First-principles data

- Zr2NbH6 (Immm): DFT (r2SCAN) (remark: the crystal is unstable) reaction energy for H2 evolution 0.26 eV per molecule
- La4IrO7 (C2/m): DFT (r2SCAN) (remark: the magnetic order is undecided) net magnetization 0.03 Bohr magnetons per atom
- CuRhTe4 (P2_1/c): r2SCAN0 calculated bandgap 0.00 eV
- LaGe(010) surface (Cmcm): DFT (r2SCAN) electron work function 1.99 eV
- Fe3Ir8 (C2/m): r2SCAN+rVV10 modulus of rigidity (G) 170 GPa, Young's modulus (Y) 431 GPa
- Te2SeO7 (Pmn21): DFT (r2SCAN) formation energy -0.89 eV per atom
- BaPtAs2 (Cmcm): r2SCAN+rVV10 V/N 23.2 Å³ per atom
- MnCo3Ge2 (P-3m1): DFT (r2SCAN) volumetric mass density 8.91 g cm⁻³, formation energy with respect to competing phases 30 meV per atom, E_coh 4.37 eV per atom, D(EF) 0.28 per eV per atom
- SrCaAl2Si2N6 (P1): AFQMC on cohesion (with the RPA's size correction) auxiliary-field QMC cohesive energy E_coh 5.575 eV per atom, ratio of the correlation contribution to the total cohesive energy 37 %
- AgSnF6 (P-1): derived from the RPA on the spins' coupling (on r2SCAN+U's orbitals) (remark: too small to rank the orders) RPA stabilisation of the most favourable antiparallel state with respect to the ferromagnet 0.4 meV per magnetic atom
- 2H-NbS2 (P63/mmc): r2SCAN+rVV10 maximum local magnetic moment 0.42 μB, magnetization 0.00 T, ferromagnetic stabilization energy relative to the lowest competing magnetic order -6 meV per magnetic atom
- Rb2WO4 (C2/m): DFT (r2SCAN) V/N 20.4 Å³ per atom; vs experiment: volume = 20.38 Å³/atom (diffraction)
- HgBeTe2 (I-42d): an optimally tuned hybrid (PBE-based) tuned percentage of short-range HF exchange 30.2 %, position variance ⟨r²⟩ − ⟨r⟩² of the tuning Wannier function 4.20 Å²
- CaRh (Cmcm): DFT (r2SCAN) volumetric mass density 5.78 g cm⁻³, formation energy with respect to competing phases 48 meV per atom, E_coh 4.11 eV per atom, D(EF) 0.47 per eV per atom
- SrZrNi2As2 (P6_3/mmc): r2SCAN+rVV10 bulk modulus B 108 GPa
- RbEr2Cu3Se5 (Cmcm): r2SCAN+rVV10 V/N 22.2 Å³ per atom; vs experiment: volume = 22.87 Å³/atom (diffraction)
- Gd3SbO3 (C2/m): DFT (r2SCAN) V/N 19.3 Å³ per atom; vs experiment: volume = 19.30 Å³/atom (293 K, diffraction)
- Si2BP (I-42d): HSE06, without spin-orbit coupling calculated absorber band gap in the cell 0.95 eV
- Th3AsN3 (R-3): hybrid DFT (HSE06) calculated bandgap 1.00 eV
- CuCrRhSe4 (Imma): PBEsol+DMFT at 600 K with a fixed double counting, paramagnetic band gap of the paramagnetic state from DMFT 0.0 eV, maximum DMFT instantaneous local moment √⟨m_z²⟩ 3.39 μB, DMFT persistent local moment 3.15 μB
- Al2AsP(113) surface (P-4m2): r2SCAN+rVV10 surface energy 1.30 J/m2
- SrEr2S4(100) surface (Pnma): DFT (r2SCAN) (remark: 4f levels left out) valence band maximum below the vacuum level 5.10 eV
- NbMoAl6(001) surface (P4/mmm): DFT (r2SCAN) surface energy 1.98 J/m2
- Li2AgF3 (P-3m1): r2SCAN+rVV10 modulus of rigidity (G) 22 GPa, Young's modulus (Y) 60 GPa
- scheelite-type CaZnF4: hybrid DFT (HSE06) calculated bandgap 7.76 eV
- pyrochlore Nd2Sn2O7: DFT (r2SCAN) (remark: 4f moments left out) net magnetization 0.00 Bohr magnetons per atom
- V2Mo2C3 (C2/m): DFT (r2SCAN) formation energy -0.35 eV per atom
- A15 Mo3Pt (Pm-3n): r2SCAN+DMFT at 600 K with a fixed double counting relative DMFT spectral weight of the magnetic ions at the poorer gap edge (taken as 0 for no gap or a gap set by a wide band) 0.00 %
- LiSrRhF6 (P312): DFT (r2SCAN) V/N 13.8 Å³ per atom
- Cd2TeSe (P-4m2): r2SCAN+rVV10 volumetric mass density 5.71 g cm⁻³, formation energy with respect to competing phases 15 meV per atom, E_coh 2.57 eV per atom
- Hf15SiO32 (P-4m2): r2SCAN+rVV10 net magnetization 0.00 Bohr magnetons per atom
- 2H-PbI2 (P-3m1): AFQMC on cohesion (with the RPA's size correction) auxiliary-field QMC cohesive energy E_coh 2.751 eV per atom, ratio of the correlation contribution to the total cohesive energy 51 %; vs experiment: cohesive energy = 1.97 eV per atom